Simulation summary

1. cuprite-type Ag2O in Pn-3m, (111) surface, 5.4 Å film: HSE06+D3(BJ)-ATM VBM depth below vacuum 5.7 eV
2. trigonal Zr3Ta3Al2C4 in P-3m1: DFT-r2SCAN N(E) within ~0.4 eV of EF 0.293 states/eV per atom
3. stannite-type Cu2CdSnS4, neutral Sn_i defect, 32 atoms per supercell, pure elements as reference: PBE+D3(BJ) (remark: doubtful: it includes the strain energy of another functional's geometry) energy of formation 2.2 eV
4. tetragonal NiZnAl4 in I422, Ga_Zn defect, on 1 of 4 sublattice sites: optB88-vdW (remark: doubtful: it includes the strain energy of another functional's geometry) ΔE_sub 0.1 eV
5. tetragonal RhCu2 in I4/mmm, (0 0 1) facet, slab thickness = 10.9 Å: DFT-PBEsol N(E) within ~0.2 eV of EF 1.075 states/eV per atom
6. hexagonal Tl3InGa2C3 in P-62m: DFT-PBEsol lowest optical phonon frequency at Γ (imaginary shown as negative) -36.41 cm⁻¹
7. trigonal Na2PdC2 in P-3m1, Ag_Pd defect, on 1 of 6 sublattice sites: DFT-HSE06 calculated largest energy gap near the Fermi level 1.095 eV, calculated energy gap between occupied and unoccupied states 0.000 eV; vs measured: undoped Na2PdC2 (P-3m1): smallest direct gap = 2.09 eV (powder, diffuse reflectance)
8. 6H-ZnS in P63mc: PET-OMAD-S (machine-learned potential) atomic volume 19 Å³ per atom; vs measured: ZnS (10-layer polytype, P63mc): volume = 19.76 Å³/atom (diffraction)
9. orthorhombic PtNiGe2 in Pmc21, (0 1 0) facet, slab thickness = 6.0 Å: DFT-PBE N(E) within ~0.2 eV of EF 0.639 states/eV per atom
10. C15 TiCo2 in Fd-3m: rSCAN N(E) within ~0.4 eV of EF 1.298 states/eV per atom
11. monoclinic InGaAl2P4 in Cm, (0 1 0) facet, slab thickness = 7.9 Å: DFT-PBEsol avg. NN distance rNN 2.359 Å, distance between the top and bottom atomic planes of the slab 6.581 Å, minimum distance between any two atoms 2.324 Å
12. monoclinic WMo3S5Se3 in Cm, Re_Mo defect (site 1 of 3), on 1 of 6 sublattice sites: PET-OMat-S+D3(BJ) (machine-learned potential) ΔE_sub 1.2 eV
13. tetragonal ordered Si1.5Ge0.5C in I-4m2, (1 0 0) facet, slab thickness = 4.9 Å: DFT-PBEsol N(E) within ~0.2 eV of EF 0.329 states/eV per atom
14. In4AlN5 in C2/m, (110) surface, 12.1 Å film: DFT-PBEsol surface energy σ 1.9 J m-2
15. orthorhombic TaNbAsP in Imm2, (0 1 0) facet, slab thickness = 3.4 Å: MACE-MPA-0 (machine-learned potential) surface energy σ 1.8 J m-2
16. tetragonal BiOBr in P4/nmm, neutral Va_Br defect, periodic cell with 24 atoms: DFT (LDA) (remark: doubtful: the moment doesn't fit the electron count, so bands are partly filled on this k-mesh) calculated largest energy gap near the Fermi level 1.794 eV, calculated energy gap between occupied and unoccupied states 0.000 eV; vs measured: undoped BiOBr (P4/nmm): optical gap = 2.7 eV (indirect, from absorption edge)
17. monoclinic Bi2Sb4Se6Te3 in C2/m, sheet, 1-layer slab: DFT (LDA) VBM depth below vacuum 5.5 eV
18. trigonal Ta6C2N in P312, neutral Va_C defect (site 1 of 2), periodic cell with 27 atoms: DFT-PBEsol N(E) within ~0.4 eV of EF 0.426 states/eV per atom
19. tetragonal TiZrCN in P4/mmm: SevenNet-0 (machine-learned potential) (remark: without LO-TO splitting) highest Γ-point phonon frequency 511 cm⁻¹
20. CdI2-type SnSe2, sheet, 1-layer slab: DFT-r2SCAN (remark: doubtful: it includes the strain energy of another functional's geometry) formation energy per atom -0.4 eV atom⁻¹
21. monoclinic SnGe2Te3 in Cm, (0 1 0) facet, slab thickness = 4.3 Å: DFT-r2SCAN (remark: doubtful: it includes the strain energy of another functional's geometry) surface energy σ 0.2 J m-2
22. rhombohedral ordered Ga0.8Al0.2P in R3m, (11-20) facet, slab thickness = 7.7 Å: DFT-r2SCAN surface energy σ 0.9 J m-2
23. hexagonal BaSn3 in P63/mmc, (0001) facet, slab thickness = 10.8 Å: DFT-PBEsol vacuum work function 3.7 eV
24. trigonal Ga2AlP3 in P3m1: DFT-PBE calculated minimum vertical band gap 1.961 eV